## K₂PbSnGeSe₄ in Cm, #8
MACE-MPA-0 (machine-learned potential) results
V/N: 31.1 Å^3/atom

## LaMnIn5 in P4/mmm
SevenNet-0 (machine-learned potential) results
V/N: 25.0 Å^3/atom

## Ti9Al3CN2 in P-3m1
r²SCAN results
V/N: 14.1 Å^3/atom

## WNi₂Si₃ in Pmc2₁, #26
GGA-PBEsol results
V/N: 12.7 Å^3/atom

## Sn₃Se₂S₄ in Cm, #8
MACE-MPA-0+D3(BJ) (machine-learned potential) results
V/N: 23.3 Å^3/atom

## pyrite-type rhodium(IV) oxide
MACE-MPA-0 (machine-learned potential) results
V/N: 10.0 Å^3/atom

## Na₂SnI₂Cl₂ in Cmmm, #65
HSE results
V/N: 32.9 Å^3/atom

## BaCa₃Mg₄P₄H₄ in I4mm, #107
HSE results
V/N: 18.7 Å^3/atom

## Zn2SiO4 in I-42m
GGA-PBEsol results
V/N: 12.3 Å^3/atom
measured: Zn2SiO4 (R-3): volume = 12.42 Å³/atom (diffraction)

## InAl₃PAs₃ in P3m1, #156
r²SCAN results
V/N: 23.6 Å^3/atom

## MgSc₂Ir in Fm-3m, #225
r²SCAN results
V/N: 18.6 Å^3/atom

## BaCaLaNbO₆ in Cm, #8
SevenNet-0+D3(BJ) (machine-learned potential) results
V/N: 15.3 Å^3/atom

## RbIn₄I₅ in I4/m, #87
GGA-PBEsol results
V/N: 41.2 Å^3/atom

## PdPb2 in I4/mcm
OFR2 results
V/N: 23.0 Å^3/atom
measured: volume = 22.95 Å³/atom (diffraction)

## Ti₃Co in C2/m, #12
GGA-PBEsol results
V/N: 14.3 Å^3/atom

## GdCd₂ in P6/mmm, #191
r²SCAN results
V/N: 24.6 Å^3/atom

## BaGeN2 in I-42d
HSE results
V/N: 15.6 Å^3/atom

## BaPt₂As in I-42d, #122
r²SCAN results
V/N: 27.6 Å^3/atom

## Ca₂Mg₂Cu in R-3m, #166
SevenNet-0 (machine-learned potential) results
V/N: 25.7 Å^3/atom

## Ga₂AlAs₃ in I-4m2, #119
GGA-PBEsol results
V/N: 22.7 Å^3/atom

## CaMnF₆ in C2/m, #12
SevenNet-0+D3(BJ) (machine-learned potential) results
V/N: 15.0 Å^3/atom

## niobium diarsenide in C2/m, #12
PET-OMat-S (machine-learned potential) results
V/N: 18.6 Å^3/atom
measured: volume = 18.01 Å³/atom (295 K, diffraction)

## Ba₃GeO in Pnma, #62
MACE-MPA-0 (machine-learned potential) results
V/N: 32.0 Å^3/atom

## Ge2Te2S in Cmc21
GGA-PBEsol results
V/N: 24.8 Å^3/atom